With HSE06+D3, we obtain for SeF6 (selenium(VI) fluoride) (No. 229) (at 6 GPa) a volume per atom of 12.6 Å³ per atom.

Calculations on Ti4AlPbC2 (P-6m2) with LAK yield a heat of formation of -0.63 eV atom⁻¹.

Calculations on B2S2O9 (C2) with r²SCAN+rVV10 yield a computed E_gap of 7.91 eV.

With PET-OMat-S (machine-learned potential), we obtain for MnFeCoNi5 (No. 123) an incompressibility of 180 GPa.

With r2SCAN, we obtain for Pu4SeS3 (Pm-3m) (+1.6% biaxial strain in the (001) plane) a density of states N(E) averaged over approximately E_F ± 0.2 eV of 1.794 states/eV per atom, a spin polarization near E_F of 85.42 %, a maximum spin magnetic moment on a single atom of 5.483 μ_B, an energy relative to the unstrained structure of -45.03 meV per atom and an average in-plane stress (tensile positive) of 2.356 GPa.

Calculations on ZnP2 (Pna21) (at 5 GPa) with PBEsol yield a computed E_gap of 1.27 eV. Experimentally, ZnP2 (β) at ambient pressure has a band gap of 1.6 eV (single crystal, direct, forbidden transition, E perpendicular to c, optical absorption).

With PET-OMat-S (machine-learned potential), we obtain for Lu3Co2Zn (P4/mmm) an incompressibility of 74 GPa.

With HSE06, we obtain for TaMnCoAl (No. 216) (biaxial ε_∥ = +2.4%, (110) plane) a computed smallest valence-to-conduction band gap at the same k-point of 1.185 eV, an energy relative to the unstrained structure of 21.77 meV per atom and an average in-plane stress (tensile positive) of 10.90 GPa.

Calculations on USb2 (uranium diantimonide) (No. 129) (+1.5% axial strain in the [100] direction) with LDA yield a volume per atom of 25.2 Å³ per atom. In the lab, unstrained USb2 (P4/nmm) shows a volume of 26.59 Å³/atom (diffraction).

With SCAN, we obtain for PbCd2SSe2 (Cm) (remark: doubtful: it includes the strain energy of another functional's geometry) a heat of formation of -0.59 eV atom⁻¹.

With r2SCAN, we obtain for NbW8 (I4/mmm) a density of states N(E) averaged over approximately E_F ± 0.2 eV of 0.381 states/eV per atom.

Calculations on Ge6SSe3Te2 (P3m1) (+3% biaxial strain in the (0001) plane) with GLLB-SC yield a computed smallest valence-to-conduction band gap at the same k-point of 1.006 eV.

Calculations on AlFeNi2C (P4/mmm) with PBEsol+SOC yield a density of states N(E) averaged over approximately E_F ± 0.2 eV of 0.514 states/eV per atom, a maximum spin magnetic moment on a single atom of 1.118 μ_B and a maximum on-site orbital magnetic moment (absolute value) of 0.041 μ_B.

Calculations on CaMoS4 (No. 88) with mBJ yield a hole effective mass (harmonic mean over directions) of 1.377 m_e.

Calculations on Be4CdSnS6 (No. 10) with HSE06 (remark: doubtful: it relaxed to a cell whose proportions differ from the given one's by over 8%) yield a computed E_gap of 1.30 eV.

With MS1, we obtain for Ga4Al3In3P4Sb6 (No. 8) (at 6 GPa) a computed E_gap of 0.48 eV.

With HSE06, we obtain for Lu2SnSe (R-3m) a minimum optical phonon frequency ω_min at the Γ point (imaginary modes negative) of 83.58 cm^-1.

With PBEsol, we obtain for K6ZnCdH10 (I-42m) (+1% biaxial strain in the (001) plane) an electron effective mass of 0.60 m_e.

With r2SCAN, we obtain for ZrTi3Co2Pb2 (No. 6) a volume per atom of 18.4 Å³ per atom.

With SevenNet-l3i5 (machine-learned potential), we obtain for CsReF6 (R-3) a heat of formation of -2.49 eV atom⁻¹.

With r2SCAN, we obtain for Ba2CuO2F2 (I4/mmm) (at 2 GPa) a volume per atom of 15.6 Å³ per atom.

Calculations on WIrNi2 (No. 139) with PBEsol yield an average band velocity magnitude at E_F of 3.249 10⁵ m/s, a shear modulus (VRH average) of 124.6 GPa, an aggregate Young's modulus Y (VRH) of 328.6 GPa, an elastic stiffness c11 of 441.3 GPa, an elastic stiffness c12 of 274.9 GPa and an elastic stiffness c13 of 233.0 GPa.

Calculations on PtSeO4 (No. 63) with GW (G₀W₀@HSE06) yield a computed smallest valence-to-conduction band gap at the same k-point of 1.777 eV.

Calculations on HgGaCl4 (P-1) with HSE06+D3 yield a volume per atom of 29.4 Å³ per atom.

With PBEsol, we obtain for Ta2WN3 (No. 174) a volume per atom of 11.1 Å³ per atom.

With r²SCAN+D3(BJ), we obtain for AgInS (No. 46) (in the unit cell of AgAuS) a density of states N(E) averaged over approximately E_F ± 0.4 eV of 0.325 states/eV per atom.

With HSE06, we obtain for Au2CuSn (No. 123) a minimum optical phonon frequency ω_min at the Γ point (imaginary modes negative) of 34.99 cm^-1.

Calculations on ZrAl2 (zirconium dialuminide) (No. 180) (in the unit cell of ZrSi2) with PBEsol yield a density of states N(E) averaged over approximately E_F ± 0.2 eV of 1.202 states/eV per atom, an elastic stiffness c11 of 54.94 GPa, an elastic stiffness c12 of 247.6 GPa, an elastic stiffness c13 of 121.9 GPa, an elastic stiffness c33 of 286.4 GPa and an elastic stiffness c44 of -297.3 GPa.

Calculations on Ti6InSn (No. 200) with v2-sregTM yield a density of states N(E) averaged over approximately E_F ± 0.2 eV of 1.513 states/eV per atom.

Calculations on KNbO3 (Pm-3m) (at 12 GPa) with PBEsol yield an electron effective mass of 0.37 m_e.

Calculations on Mo2Co3Si4 (No. 44) with r2SCAN yield an a-axis length of 3.846 angstrom, a unit-cell parameter b of 11.59 angstrom, a cell length c of 5.466 angstrom, a ρ of 6.556 g/cm^3, a mean nearest-neighbour distance of 2.340 angstrom and a minimum distance from Mo to its nearest neighbors of 2.356 angstrom.

With PBEsol, we obtain for Fe4CoGa5 (No. 123) a volume per atom of 11.6 Å³ per atom.